* orthorhombic copper(I) chromite (CuCrO2) [No. 63], uniaxially strained by -3% along [100]: PET-OMat-S (machine-learned potential) maximum phonon frequency at Γ (simulation cell) 716.5 1/cm
* monoclinic VCu2LiS3Se [No. 8]: HLE16 electron effective mass m* 3.36 m0
* orthorhombic Cd3ZnSe2Te2 [No. 38]: MS0 computed bandgap 0.80 eV
* La4C4SO3 [Cm]: DFT (PBEsol) Debye characteristic temperature from elastic data 212.5 K
* Pb4SnSe3Te2 [R3m]: TM (remark: doubtful: it includes the strain energy of another functional's geometry) heat of formation -0.46 eV/atom
* tetragonal Zr2HfGeO8 [No. 111]: DFT (PBEsol) volume per atom 10.7 Å^3/atom
* tetragonal InAlO2 [No. 107]: r2SCAN meta-GGA computed minimum direct energy gap 3.013 eV
* orthorhombic Mg4SeTe3 [No. 31]: SCAN+rVV10 volume per atom 31.3 Å^3/atom
* trigonal Zn2CdSeTe2 [No. 156]: DFT (PBEsol) volume per atom 28.0 Å^3/atom
* hexagonal Ti4C2SSe [No. 187]: r2SCAN meta-GGA a 3.233 Å, length of lattice vector c 11.43 Å, density 5.240 g/cm³, average nearest-neighbour interatomic distance 2.265 Å
* Ni4AgIn [Cmmm]: DFT (PBEsol) (remark: without LO-TO splitting) highest Γ-point phonon frequency 248 1/cm
* La4RuCu [Cmmm], on the lattice of La4RuIr: mBEEF density of states within about 0.2 eV of the Fermi energy 1.209 states/eV per atom
* orthorhombic Zn2Li2RbCsO4 [No. 21]: r2SCAN+D3(BJ)-ATM static dielectric constant κ 12.1
* cubic Co2MnGe [No. 225], uniaxially strained by +1.6% along [111]: DFT (PBEsol) density of states within about 0.2 eV of the Fermi energy 0.320 states/eV per atom, mean magnitude of the group velocity on the Fermi surface 5.060 10⁵ m/s, spin polarization near the Fermi level 96.97 %, largest atomic spin magnetic moment 2.995 Bohr magnetons, E_strain 3.044 meV per atom, uniaxial tensile stress (negative in compression) 5.260 GPa [experimental value: unstrained Co2MnGe (Fm-3m): ordered moment 3.25 μB (for Mn, XMCD)]
* cubic BiSr3Br3 [No. 221]: WC computed minimum direct energy gap 1.372 eV
* RbAgTe [P63/mmc]: DFT (PBEsol) bulk elastic modulus 27 GPa